First-principles data

Calculations on rhodium (Rh) with GGA-PBEsol yield a cell volume per atom of 13.5 A^3/atom. In the lab, it shows a volume of 13.75 Å³/atom (diffraction).